How well do first-principles methods describe C2H6N4O (P21/c)?

### Volume
| source | value | notes |
|---|---|---|
| r²SCAN+rVV10 | 8.64 Å³/atom | calculated |
| expt. | 9.18 Å³/atom | diffraction |